| Formula | Space group | Functional | Result | experimental value |
|---|---|---|---|---|
| Na2CuBe3P3 | P-6m2, No. 187 | r²SCAN+rVV10 | net magnetization 0.0 μB/atom | - |
| FeCrO4 | Cmcm | r²SCAN+U | atomic volume 12 Å3/atom | - |
| double perovskite Cs2NaFeCl6 | - | r²SCAN+rVV10 | maximum local magnetic moment 4.00 Bohr magnetons; net magnetization 0.00 T; lowest energy among non-FM spin configurations, referenced to FM -7 meV per magnetic atom | ordered moment = 3.4 μB (for Fe, 1.5 K, neutron powder diffraction) |
| RbScCr2O8 | P-3m1, No. 164 | HSE06 | computed band gap E_g 3.7 eV | - |
| Cu2MgMn3O8 | R-3m | r²SCAN+rVV10 | maximum local magnetic moment 2.66 Bohr magnetons; net magnetization 0.75 T; lowest energy among non-FM spin configurations, referenced to FM 5 meV per magnetic atom | CuMg0.5Mn1.5O4 (alloy, spinel, Fd-3m): saturation moment per atom = 0.399 μB (4.2 K, treated at 900 C in O2, furnace cooled) |
| Ni2In-type SrH2 | - | HSEsol | net magnetization 0.0 μB/atom | - |
| MgTa2B6 | R-3m | PBE | mass density 9.09 g/cc; cohesion energy 6.76 eV/atom; DOS at E_F 0.08 per eV per atom | - |
| CdGa2GeN4 | I-4, No. 82 | r²SCANh | computed smallest direct band-gap energy E_g,dir 2.01 eV; mass density 6.53 g/cc | - |
| CsNaThF6 | R-3, No. 148 | r2SCAN | B_0 32 GPa | - |
| full-Heusler Ru2VGa | - | r2SCAN | mass density 10.06 g/cc; signed distance to the hull of all other phases (positive above) -146 meV atom⁻¹; cohesion energy 5.58 eV/atom; DOS at E_F 0.13 per eV per atom | - |
| MgMnCl4 | P2/c | r²SCAN+U+rVV10 | computed smallest direct band-gap energy E_g,dir 4.44 eV | - |
| CsLi4Cl5 | Pmmn, No. 59 | PBE | E_form -1.9 eV/atom | - |